Calculated properties

formula & symmetry & system & functional & result & measured \\
\hline
tetragonal ordered CdS$_{0.4}$Se$_{0.4}$Te$_{0.2}$ & I$\bar{4}$m2 & (100) biaxial strain, ε = -0.75% & DFT-LDA & volume per atom 26.9 Å³/atom & - \\
monoclinic AsGa$_{2}$InSb$_{2}$ & Cm & - & DFT-LDA & volume per atom 27.7 Å³/atom & - \\
tetragonal BGaP$_{2}$ & P$\bar{4}$m2 & P = 5 GPa & GW (G0W0@PBE) & calculated E$_{g}$^dir 1.337 eV & - \\
monoclinic ordered In$_{0.5}$Ga$_{0.5}$P & Cm & ε_[100] = +1.5%, uniaxial & PET-OMat-S (machine-learned potential) & volume per atom 23.8 Å³/atom & - \\
wurtzite CdSe & P63mc & - & DFT (PBE) & bulk modulus 45 GPa & bulk modulus 53 GPa (wurtzite) \\
WZ gallium arsenide & - & P = 2 GPa & DFT (PBE) & cell length a 4.026 Å; lattice parameter c 6.633 Å; density 5.160 g/cm3; average distance from each atom to its closest neighbor 2.470 Å; distance from gallium to the closest atom in its first coordination shell 2.470 Å; first-shell Ga bond distance (max.) 2.481 Å & GaAs (F-43m) at ambient pressure: density 5.32 g/cm³ (semi-insulating); GaAs (P63mc) at ambient pressure: a = 3.989, c = 6.564 Å (powder) \\
hexagonal diplatinum silicide & P$\bar{6}$2m & ε_[1$\bar{1}$00] = -1.5%, uniaxial & DFT (PBEsol) & calculated band-gap energy 0.00 eV & - \\
monoclinic O$_{7}$SiSnY$_{2}$ & Cm & in the unit cell of Y$_{2}$GeSiO$_{7}$ & BLYP+U & CBM effective mass 0.55 m_e & - \\